Simulation summary

Calculations on tetragonal IrCr [P4/mmm] with r²SCAN yield a density of 14.90 g/cm3, a cohesion energy of 5.55 eV atom⁻¹ and a DOS at the Fermi level of 1.307 per eV per atom.

With HSE06, we obtain for monoclinic Y$_{2}$CaPo$_{4}$ [P2/m] a calculated direct gap E$_{g}$^dir of 0.95 eV.

With r²SCAN+rVV10, we obtain for orthorhombic RuBi$_{2}$O$_{5}$ [Pnma] a calculated direct gap E$_{g}$^dir of 0.26 eV.

With r²SCAN+rVV10, we obtain for LaCuSb2O5 [P21] (no spin) a calculated direct gap E$_{g}$^dir of 0.20 eV.

With r²SCAN, we obtain for orthorhombic Co$_{4}$WTaB$_{2}$ [Amm2] a heat of formation of -0.30 eV atom⁻¹.

With r²SCAN, we obtain for trigonal UPaLiO$_{6}$ [P3$_{1}$12] an electronic dielectric permittivity ε$_{el}$ (r2SCAN meta-GGA) of 6.11.

Calculations on Ga2GeO5 [Cmcm] with r²SCAN yield a magnetization M of 0.00 Bohr magnetons per atom.

Calculations on nevskite (bismuth monoselenide) [P$\bar{3}$m1] with r²SCAN+rVV10 yield an average volume per atom of 30.1 Å³ per atom. Experimentally, BiSe (Fm-3m) has a volume of 26.87 Å³/atom (diffraction).

With r²SCAN, we obtain for rhombohedral Ru$_{4}$Ti$_{3}$Sr$_{2}$K$_{6}$TeO$_{24}$ [R$\bar{3}$m] a bulk modulus of 176 GPa.

With r²SCAN, we obtain for MoBe4C3 [P63/mmc] a magnetization M of 0.00 Bohr magnetons per atom.

With r²SCAN, we obtain for rhombohedral Al$_{8}$Mn$_{5}$ a heat of formation of -0.18 eV atom⁻¹. Experiment gives it a formation enthalpy of -40.8 kcal/mol, or -0.136 eV/atom (298 K).

Calculations on monoclinic CoSiTe$_{4}$ [P2/c] with r²SCAN+rVV10 yield a density of 6.78 g/cm3, an E$_{hull}$ (compound itself excluded from the hull) of 84 meV atom⁻¹, a cohesion energy of 3.39 eV atom⁻¹ and a DOS at the Fermi level of 0.52 per eV per atom.